Calculated properties

r²SCAN run on NaCaTiTaO6 (P21) finished: density = 5.62 g/cm³, energy above the convex hull of competing phases = 2 meV per atom, crystal binding energy relative to isolated atoms = 6.46 eV atom⁻¹
strained cells' levels (r2SCAN, without spin-orbit coupling) run on HgCd2ZnSb4 (P21), temperature: 600, bands: hse06, carriers: holes, doping: 19 finished: deformation potential E_def of the valence band = 2.2 eV
r2SCAN+rVV10 run on La4Bi3 (I4/mmm) (remark: the magnetic order is undecided) finished: net spin moment = 0.03 μ_B/atom
r²SCAN run on NaAu2Tl (Pmma) finished: net spin moment = 0.00 μ_B/atom
PBEsol+DMFT at 600 K with no U on the anions run on PbFe2O4 (Pnma), double counting: following, bands: pbesol, kelvin: 600, wavelength: 633 finished: E_g (paramagnetic, DMFT optics) = 1.8 eV, R(633 nm) from DMFT = 22 %, optical absorption coefficient α at λ = 633 nm (DMFT) = 3.2 per μm, photon energy at which an insulator's DMFT absorption coefficient reaches 5 μm⁻¹ = 2.2 eV, DMFT-calculated solar absorptivity of the insulator at a film thickness of 200 nm = 32 %
r2SCAN+rVV10 run on TlAgBi2Se4 (01-15) surface (R-3m) finished: surface formation energy = 0.46 J m⁻²
r2SCAN+rVV10 run on Bi4MnS7 (P-3m1) finished: maximum local magnetic moment = 4.40 Bohr magnetons, μ_0M_s = 0.00 T, energy by which FM order is favored over the best competing order = -3 meV per magnetic atom
HSE run on BaPtP2O7 (Pnna) finished: calculated energy band gap = 4.29 eV
Boltzmann equation in the hybrid HSE06 run on Na3In2Hf4N8F (R-3m) finished: coherence fraction κ_C/κ_L at 300 K (HSE06, BTE) = 2.81 %, lattice thermal conductivity anisotropy κ_max/κ_min at 300 K (HSE06) = 7.2, HSE06 lattice thermal conductivity along the least conductive direction at 300 K = 1.78 W/m·K, mean relative phonon linewidth at 300 K (HSE06) = 1.8 %, HSE06-BTE ⟨κ_l⟩ at 300 K = 9.15 W/m·K
HSE run on indium germanate (Fd-3m) finished: mean atomic volume = 10.4 Å³ per atom; vs measured: In2Ge2O7 (C2/m): volume = 12.73 Å³/atom (300 K, diffraction)
r²SCAN run on epsilon-vanadyl phosphate (Cc) finished: κ_L along the highest-κ direction at 300 K (r2SCAN, BTE) = 9.00 W/m·K
r2SCAN+rVV10 run on Ag4Pd4Au2Po4Te7 (P-3m1) finished: E_f = -0.09 eV atom⁻¹
r²SCAN run on Zr4Ni4GaGe2As (I-42m) finished: mean atomic volume = 16.8 Å³ per atom
r²SCAN run on InGeTaO6 (P312) finished: density = 7.54 g/cm³, crystal binding energy relative to isolated atoms = 5.76 eV atom⁻¹
r2SCAN+U run on Mg4VO5 (P63/mmc) finished: net spin moment = 0.00 μ_B/atom
HSE run on NbF4 (I4/mmm) finished: calculated direct gap E_g^dir = 2.65 eV
r2SCAN+U, for one domain at 0 K run on CaGeN2 (P212121) finished: abs(d_33) = 0.0 pC/N
HSE run on GaZr2SbO8 (Immm) finished: calculated energy band gap = 3.62 eV
r2SCAN+rVV10 run on CsHgF4 (C2/c) (remark: without LO-TO splitting) finished: highest-frequency Γ mode without LO–TO splitting = 513 cm-1
optB86b-vdW run on Ba4ZnGaN4 (P-1) finished: density = 5.56 g/cm³, energy above the convex hull of competing phases = 26 meV per atom
PBEsol, with HSE06's band energies run on WMoS4 (Pmma), carriers: holes finished: hole mobility along the highest-mobility axis (full matrix elements) = 17 cm²/Vs, p-type weighted mobility μ_p(m_d*/m_0)^(3/2) = 6 cm²/Vs, hole transport lifetime τ_tr = 4 fs, magnitude of the Seebeck coefficient at a hole concentration of 10¹⁸ cm⁻³ in that model = 390 uV/K, acoustic-phonon contribution to the hole resistivity, to the nearest 5% = 95 %, HSE06 valence-band density-of-states mass = 0.68 mₑ
r2SCAN+rVV10 run on Ca2SnGeTe4 (Imma), no spin finished: density = 5.27 g/cm³, crystal binding energy relative to isolated atoms = 3.73 eV atom⁻¹
r2SCAN+D4 run on Lu2Hg9Ge4F24 (P-1) finished: mean atomic volume = 15.9 Å³ per atom
r2SCAN with the coupling to phonons run on ScBe2B (Cmcm), spin-orbit: if heavy finished: electronic heat capacity coefficient calculated with r2SCAN, after any correction for spin-orbit interaction = 4.24 mJ/(mol K²)
r²SCAN run on Na4(CN)2(CN2) (I-42d), (1 0 0) surface (remark: perhaps lowered by a distortion) finished: surface formation energy = 0.17 J m⁻²
optB86b-vdW run on CsNdCuTe3 (Cmcm) finished: mean atomic volume = 35.3 Å³ per atom
r²SCAN run on YGeSiH4BrF2 (P2/m) finished: calculated Kane energy at the minimum direct band gap = 0.00 eV
B3LYP run on NaScTi15O32 (Pmm2) finished: density = 2.95 g/cm³, energy above the convex hull of competing phases = 68 meV per atom
r²SCAN run on La4IrO7 (C2/m) finished: lowest plasma energy E_p over electric-field directions = 0.05 eV, ω_p,mid/ω_p,max (principal values) = 0.05, solar absorptivity of a planar surface = 76 %, visible light transmittance of a film 10 nm thick = 89 %, −ε_1/ε_2 at 633 nm = 0.00, optical reflectance for 633 nm light = 14 %
r2SCAN+rVV10 run on Bi6CdTe4 (P-3m1) finished: modulus of rigidity = 11 GPa, Young's modulus = 31 GPa
r2SCAN+D4 with independent particles and HSE06's gap, at long wavelengths run on GaGeSe (R-3m) finished: IPA birefringence Δn(0) in the static limit = 0.039, static refractive index in the independent-particle approximation = 3.00
r2SCAN+rVV10 run on Cs2LiPd3RhTe6 (R-3m) finished: mean atomic volume = 29.2 Å³ per atom